{"compound": "Ti₂ZrPb₃O₉", "space_group": "P4mm, #99", "method": "SevenNet-l3i5 (machine-learned potential)", "volume per atom [Å^3/atom]": 14.5}
{"compound": "PtHfS₂Se₂", "system": "2D sheet, +3.2% biaxial strain in its plane", "method": "DFT-PBEsol", "directionally averaged hole effective mass (harmonic mean) [m_e]": 0.363, "E_strain [meV per atom]": 18.13, "mean in-plane stress (σ_xx + σ_yy)/2 (negative in compression) [N/m]": 2.447}
{"compound": "RbCs₅Br₆", "space_group": "P-3m1, #164", "method": "HSE06@PBE", "theoretical bandgap [eV]": 5.53}
{"compound": "Mg2MoAs2F", "space_group": "P-6m2", "method": "DFT-PBEsol", "calculated density [g/cm^3]": 4.710, "avg. NN distance r_NN [Å]": 2.220, "unit-cell parameter a [Å]": 3.486, "length of lattice vector c [Å]": 10.50, "mean distance between the arsenic site and the 6 closest atoms [Å]": 2.625}
{"compound": "Al₆P₅As", "space_group": "Cm, #8", "method": "DFT-PBE", "volume per atom [Å^3/atom]": 21.9}
{"compound": "germanium monotelluride (GeTe)", "space_group": "P6₃mc, #186", "method": "DFT (LDA)", "ΔE relative to the B1 phase [meV per atom]": 194.1}
{"compound": "Zn₂HgCdS₄", "space_group": "P3m1, #156", "system": "+1% biaxial strain in the (0001) plane", "method": "DFT-PBE", "theoretical bandgap [eV]": 0.72}
{"compound": "SiSn", "space_group": "Pm-3m, #221", "method": "DFT-PBEsol", "remark": "doubtful: it includes the strain energy of another functional's geometry", "ΔH_f [eV/atom]": 0.38}
{"compound": "Ag2SiO3", "space_group": "Cmcm", "method": "DFT-PBE", "volume per atom [Å^3/atom]": 14.8, "observed": "Ag2SiO3 (P212121): volume = 13.35 Å³/atom (diffraction)"}
{"compound": "ilmenite-type ZnGeO3", "space_group": "R-3", "method": "DFT-PBE", "remark": "without LO-TO splitting", "highest Γ-point phonon frequency [cm-1]": 652}
{"compound": "LaSbAl₂O₆", "space_group": "I-42m, #121", "method": "DFT-PBEsol", "ΔH_f [eV/atom]": -2.76}
{"compound": "ZnMgCl₄", "space_group": "P-4m2, #115", "system": "-2% uniaxial strain along [110]", "method": "DFT (LDA)", "E_strain [meV per atom]": 0.257, "uniaxial stress (+ tensile, − compressive) [GPa]": -0.171}
{"compound": "rock-salt TiN", "space_group": "Fm-3m", "system": "+1% biaxial strain in the (110) plane", "method": "DFT-PBE", "electronic DOS in a window of about ±0.2 eV centered on the Fermi energy [states/eV per atom]": 0.436, "average v_F [10⁵ m/s]": 6.860, "E_strain [meV per atom]": 3.251, "average in-plane stress (tensile positive) [GPa]": 5.574}
{"compound": "AlCrZn₄O₇", "space_group": "P6₃/mmc, #194", "method": "DFT-r2SCAN", "maximum local spin moment [μ_B]": 2.980}
{"compound": "TaNbGe₂", "space_group": "P4/mmm, #123", "method": "PET-MAD-S 1.6 (machine-learned potential)", "remark": "without LO-TO splitting", "highest Γ-point phonon frequency [cm-1]": 262}
{"compound": "Ge5SiN8", "space_group": "I-4", "method": "PET-OMAD-S+D3(BJ) (machine-learned potential)", "ΔH_f [eV/atom]": -0.41}
{"compound": "AgHgBrI", "space_group": "P3m1, #156", "system": "at 6 GPa", "method": "revTPSS", "remark": "doubtful", "electronic DOS in a window of about ±0.4 eV centered on the Fermi energy [states/eV per atom]": 0.522}
{"compound": "trigonal tellurium", "space_group": "P3₁21, #152", "method": "r2SCAN+D3(BJ)", "frequency of the lowest Γ-point optical mode (negative values denote imaginary frequencies) [cm-1]": 88.29}
{"compound": "In₃Ag₃Mg₂", "space_group": "P-6m2, #187", "system": "-2.4% biaxial strain in the (0001) plane", "method": "DFT-PBEsol", "theoretical bandgap [eV]": 0.00}
{"compound": "aluminium nitride (AlN)", "method": "PET-OMat-S (machine-learned potential)", "remark": "without LO-TO splitting", "highest Γ-point phonon frequency [cm-1]": 708, "observed": "AlN (F-43m): highest zone-centre phonon = 646 cm⁻¹ (film, infrared spectroscopic ellipsometry)"}
{"compound": "WHfS4", "space_group": "P-6m2", "system": "on the lattice of WMoS4", "method": "DFT (LDA)", "theoretical bandgap [eV]": 0.00}
{"compound": "Al₂NiTa", "space_group": "I-4m2, #119", "system": "+3% uniaxial strain along [110], other dimensions held", "method": "DFT (LDA)", "avg. NN distance r_NN [Å]": 2.646, "smallest first-neighbour distance of nickel [Å]": 2.646, "longest Ni bond length in the first coordination shell [Å]": 2.755}
{"compound": "WPtS4", "space_group": "P2/m", "system": "at 0.5 GPa", "method": "DFT-r2SCAN", "electronic DOS in a window of about ±0.2 eV centered on the Fermi energy [states/eV per atom]": 0.426}
{"compound": "Ru₂WTi", "space_group": "P4/mmm, #123", "method": "PET-MAD-S 1.6 (machine-learned potential)", "volume per atom [Å^3/atom]": 14.6}